SevenNet-0 (machine-learned potential) run on Ba2TiNbO6 (space group P4/mmm) finished: volume = 14 Å³ per atom
PBE+D3(BJ) run on TiSSe (space group P3m1), on the lattice of HfSSe finished: C33 = 11.95 GPa, C44 = 8.85 GPa
MACE-MPA-0 (machine-learned potential) run on Ni8GeSi7 (space group Pm), +1% biaxial strain in the (100) plane finished: volume = 12 Å³ per atom
r2SCAN run on HfZrO4 (HZO) (space group Cmmm) finished: enthalpy of formation = -3.8 eV atom⁻¹
LDA run on TiNb2Se6 (space group R-3) finished: mean density of states in a window of roughly ±0.2 eV centred on EF = 0.557 states/eV per atom
LDA run on ZnSc2SiO6 (space group I4/m), at 2 GPa finished: ΔV/V0 = -0.975 %
PBEsol run on YLuSi2O7 (space group C2) finished: reciprocal of the direction-averaged inverse hole effective mass = 2.573 m₀, Hill shear modulus = 62.33 GPa, Young's modulus (Voigt–Reuss–Hill average) = 164.0 GPa, VRH Poisson's ratio = 0.316, vL (polycrystal) = 6.730 km s⁻¹
HSEsol run on MgZnO2 (space group P3m1) finished: calculated Eg^dir = 3.410 eV [measured: MgZnO2 (alloy, P63mc): band gap 4.5 eV (film)]
PBEsol run on TiMoAlC (space group P-3m1), at 4 GPa finished: ΔV/V0 = -2.244 %
MACE-MPA-0 (machine-learned potential) run on CoAg2Cu (space group P2/m), +0.8% biaxial strain in the (010) plane finished: volume = 15 Å³ per atom
mBJ run on Cs2InGaSe4 (space group I-42m) finished: electron effective mass = 0.47 m₀
PBEsol run on InGaSe3 (space group C2/m) finished: average first-shell bond length around the Se site = 2.892 Å
PBE0@PBE run on SnGe3O8 (space group C2) finished: calculated electronic band gap = 5.4 eV
r2SCAN+rVV10 run on Ta2WCN2 (space group Pm) finished: mean density of states in a window of roughly ±0.2 eV centred on EF = 0.129 states/eV per atom
PET-OMat-S (machine-learned potential) run on MgZnGaAl3O8 (space group R3m), +1.6% biaxial strain in the (0001) plane finished: ΔE vs. the undeformed cell = 5.970 meV/atom, mean in-plane stress (negative in compression) = 5.816 GPa
PBEsol run on PbGe5 (space group C2/m), +3% uniaxial strain along [100] finished: calculated electronic band gap = 0.0 eV